TlCuCd<sub>2</sub>Sb<sub>2</sub>Se<sub>2</sub>S<sub>4</sub> (space group #31) / r²SCAN / formation energy -0.39 eV/atom
La<sub>2</sub>SnS<sub>5</sub> (space group #55) / r²SCAN / formation energy -1.78 eV/atom
CsHgZnF<sub>6</sub> (space group #131) / r²SCAN / formation energy -2.07 eV/atom
TlLaSe2 (space group R-3m) / r²SCAN+rVV10 / formation energy -1.65 eV/atom
trirubidium phosphate (space group #62) / r²SCAN / formation energy -2.36 eV/atom
ordered Ge<sub>0.75</sub>Si<sub>0.25</sub> (space group #156) / r²SCANh / formation energy 0.02 eV/atom
CaGeN<sub>2</sub> (space group #33) / r²SCAN / formation energy -0.78 eV/atom
HfTiN (space group #65) / r²SCAN / formation energy -1.39 eV/atom
Cu<sub>3</sub>AsS<sub>4</sub> (space group #31) / r²SCAN / formation energy -0.28 eV/atom [lab value: formation enthalpy = -172.2 kJ/mol (powder, 298 K, EMF)]
Te<sub>8</sub>S (space group #5) / r²SCAN+rVV10 / formation energy 0.02 eV/atom
epsilon1-copper germanide / GGA-PBEsol / formation energy -0.04 eV/atom
TiPdPb (space group P-4) / r²SCAN / formation energy -0.35 eV/atom